Simulation summary

Compound & Symmetry & Case & experiment & Method & Remark & Result \\
\hline
HfZr$_{6}$In & P4/mmm, #123 & neutral In self-interstitial, 32-atom cell & - & TM & - & average DOS within approximately ±0.4 eV of the Fermi level 1.157 states/eV per atom \\
V$_{2}$GaC MAX phase & - & Mn substituting for vanadium, 1 in 16 & - & r2SCAN meta-GGA & - & a-axis length 2.920 Å; cell length c 12.76 Å; average distance from the dopant site to its 3 nearest neighbors 2.040 Å; ΔV$_{atom}$/V$_{atom}$ 0.088 % \\
HgS & C2, #5 & - & HgS (F-43m): volume = 25.05 Å³/atom (diffraction) & r2SCAN+D3(BJ) & - & atomic volume 24.1 Å³ per atom \\
ScCoTiSi2 & C2/m & neutral Sc-on-Ti antisite, 30-atom cell, from the pure elements & - & DFT (PBEsol) & - & formation energy E$_{f}$ -0.12 eV \\
Mg$_{2}$Zn$_{3}$S$_{3}$Te$_{2}$ & R3m, #160 & - & - & HSE06 hybrid DFT & - & a-axis length 4.126 Å; cell length c 50.14 Å; mass density 4.016 g/cc; mean NN distance 2.446 Å; min. internuclear distance 2.344 Å \\
RbLiRuF6 & P312 & (11-20) surface, 5.3 Å film & - & HSEsol & doubtful: the run may have ended in a false, metastable or unconverged electronic or spin state & VBM depth below vacuum 7.66 eV \\
beta-RbCrCl$_{3}$ & - & (100)-oriented surface, 12.0 Å film & - & HISS & not the ground state & maximum site-projected spin moment 3.635 μ_B \\
Mg$_{3}$Sc$_{9}$O$_{2}$ & P$\bar{3}$m1, #164 & Ni substituting for Mg (site 1 of 2), 1 in 6 & - & r2SCAN+rVV10 & - & ΔE$_{sub}$ -0.02 eV \\
In4P2AsSb & I-4 & Se substituting for P (site 1 of 2), 1 in 10 & - & r2SCAN meta-GGA & doubtful & ΔE$_{sub}$ -0.16 eV \\
HfZr$_{2}$B$_{6}$ & P6/mmm, #191 & Ti substituting for Zr, 1 in 12 & - & r2SCAN meta-GGA & - & a-axis length 5.457 Å; cell length c 3.511 Å; average distance from the dopant site to its 12 nearest neighbors 2.500 Å; ΔV$_{atom}$/V$_{atom}$ -0.861 % \\
ZrSn$_{3}$S$_{6}$Se$_{2}$ & P3m1, #156 & - & - & r2SCAN+rVV10 & - & calculated largest gap near E$_{F}$ 0.741 eV; calculated energy gap between occupied and unoccupied states 0.741 eV \\
LaCuCoP2 & I-4m2 & (100) surface, 3.9 Å film & - & BLYP & - & average DOS within approximately ±0.2 eV of the Fermi level 0.487 states/eV per atom \\
MgFe$_{4}$Sn$_{6}$ & I$\bar{4}$2m, #121 & - & - & DFT (PBEsol) & without LO-TO splitting & maximum zone-center phonon frequency (no LO-TO splitting) 304 1/cm \\
NiV2O6 & C2/c & (001) surface, 8.0 Å film & - & HSE06 hybrid DFT & - & net spin moment 0.22 μB per atom \\
Ti$_{2}$Co & I4/mcm, #140 & (100)-oriented surface, 11.6 Å film & - & DFT (PBEsol) & - & E$_{surf}$ 2.42 J m⁻² \\
CuSiAsS & R3m, #160 & - & - & r2SCAN+SOC & - & average electron effective mass 0.25 m_e \\
Co$_{10}$NiCu & P3m1, #156 & Ru substituting for Co (site 2 of 10), 10% Ru & - & DFT-LDA & - & average DOS within approximately ±0.4 eV of the Fermi level 1.161 states/eV per atom; spin polarization around the Fermi energy -25.57 %; net spin magnetic moment per cell 13.45 μ_B; maximum site-projected spin moment 1.607 μ_B \\
Hf2InN & R3m & (11-20) surface, 8.0 Å film & - & HSE06 hybrid DFT & doubtful: it includes the strain energy of another functional's geometry & E$_{surf}$ 1.85 J m⁻² \\
VPdS2 & P-6m2 & neutral Pd vacancy, 36-atom cell & - & rev-vdW-DF2 & - & average DOS within approximately ±0.4 eV of the Fermi level 0.663 states/eV per atom \\
PdNiSb & F-43m & Pb substituting for Sb, 1 in 8 & - & optB86b-vdW & doubtful: it includes the strain energy of another functional's geometry & ΔE$_{sub}$ 0.75 eV \\
CaPt4Ge2 & P42/mnm & - & - & DFT (PBEsol) & - & atomic volume 17.0 Å³ per atom \\
Ti$_{2}$Nb & - & film with its surfaces parallel to the (001) planes, about 13 Å thick, with Hf for the outermost Ti & - & DFT (PBEsol) & - & mean NN distance 2.806 Å; height difference Δz between the highest and lowest atoms 11.86 Å; substituent–host NN distance in the slab 2.852 Å \\
YGaI$_{4}$ & C2/m, #12 & neutral I vacancy (next to 2 Ga and 1 Y), 36-atom cell, from the pure elements & - & N12 & doubtful: it includes the strain energy of another functional's geometry & formation energy E$_{f}$ 2.33 eV \\
HfSn$_{2}$S$_{2}$Se$_{4}$ & - & neutral Se vacancy (next to 2 Hf and 1 Sn) in a sheet, 27-atom cell & - & SCAN+rVV10 & - & electron affinity χ 5.32 eV \\